crystal & space group & system & method & remark & result & expt. \\
\hline
BaZr4O9 & Pmmn & - & HSE06 & - & calculated Eg (direct) 6.091 eV & - \\
monoclinic Cd₃HfSe₂Br₆ & P2₁/c & - & HSE12s & - & calculated Eg (direct) 3.314 eV & - \\
rhombohedral Ga₃Al₂P₄As & R3m & +1.5% biaxial strain in the (0001) plane, other dimensions held & HSE06 & - & calculated Eg (direct) 2.234 eV & - \\
triclinic C₅H₇N₁₁O₆ & P1̄ & at 4 GPa & PBEsol+D3 & - & calculated Eg (direct) 1.577 eV & - \\
orthorhombic cesium oxide (Cs₂O) & Pnma & - & HSE06@PBE & - & calculated Eg (direct) 3.110 eV & Cs2O (R-3m): smallest direct gap 2.2 eV (powder, 4.2 K, optical absorption) \\
GeSi7 & Cm & +0.8% biaxial strain in the (010) plane & HSE06@PBE & - & calculated Eg (direct) 1.446 eV & - \\
rhombohedral Ca₃SeO₆ & R3̄ & - & HSE12s & - & calculated Eg (direct) 6.001 eV; directional harmonic mean hole mass ⟨1/mh*⟩⁻¹ 2.256 m₀ & - \\
rhombohedral Pb₂SbTaO₆ & R3̄ & at 6 GPa & PBEsol & - & calculated Eg (direct) 1.040 eV & - \\
Na8SF6 & R-3 & - & PBEsol+D3(BJ) & - & calculated Eg (direct) 2.966 eV & - \\
ZrMo2O8 & P-3m1 & - & DD-RSH-CAM & - & calculated Eg (direct) 5.982 eV & - \\
tetragonal Ag₂PbSiO₄ & I4̄ & at 4 GPa & GW (G0W0 from PBEsol) & - & calculated Eg (direct) 2.298 eV & - \\
cubic potassium hexachlorostannate & Fm3̄m & - & HSE06@PBE & - & calculated Eg (direct) 3.780 eV & - \\
orthorhombic Cd₃GeS₃Te & Amm2 & -3% biaxial strain in the (001) plane & DD-r2SCANH & - & calculated Eg (direct) 2.218 eV & - \\
triclinic C₁₀H₃Br₂Cl₂IN₂ & P1 & at 2 GPa & PBEsol+D3(BJ) & - & calculated Eg (direct) 2.868 eV & - \\
triclinic selenium monosulfide (SeS) & P1 & +1% biaxial strain in the (001) plane & HSE06+D3 & - & calculated Eg (direct) 3.111 eV; strain energy 0.080 meV per atom; average in-plane stress (σxx + σyy)/2 (tensile > 0) 0.117 GPa & - \\
monoclinic C₁₀H₁₀Br₄N₂Pt & C2/m & - & r2SCAN+D3(BJ) & - & calculated Eg (direct) 0.863 eV & - \\
orthorhombic Cs₂HfI₃Cl₃ & Fmm2 & - & evGW0@r2SCAN & - & calculated Eg (direct) 5.192 eV & - \\
rhombohedral nitrogen (N) & R3̄c & - & RS-DDH & doubtful: the pseudopotential, basis or grid may have caused an error & calculated Eg (direct) 13.99 eV & N2 (Pa-3): optical gap 8.5 eV (film, 6 K, VUV absorption) \\
tetragonal Au₃PS₄ & I4̄2m & - & HSE06 & - & calculated Eg (direct) 0.984 eV & - \\
orthorhombic RbTlF₂ & Amm2 & - & HSE06 & - & calculated Eg (direct) 4.367 eV & - \\
trigonal mercury sulfide (HgS) & P3m1 & - & HISS+SOC & - & calculated Eg (direct) 0.797 eV; directional harmonic mean hole mass ⟨1/mh*⟩⁻¹ 0.196 m₀ & HgS (hexagonal, P3121): band gap 2.0 eV (300 K) \\
orthorhombic sulfur dioxide (SO₂) & Aea2 & - & HSE06+D3 & - & calculated Eg (direct) 5.178 eV; directional harmonic mean hole mass ⟨1/mh*⟩⁻¹ 2.034 m₀ & - \\
tetragonal Li₄UO₅ & I4/m & +0.75% biaxial strain in the (001) plane & HSE06 & - & calculated Eg (direct) 4.206 eV; strain energy 0.476 meV per atom; average in-plane stress (σxx + σyy)/2 (tensile > 0) 1.058 GPa & - \\
cubic double perovskite strontium aluminum niobate & - & - & HISS & - & calculated Eg (direct) 5.436 eV & - \\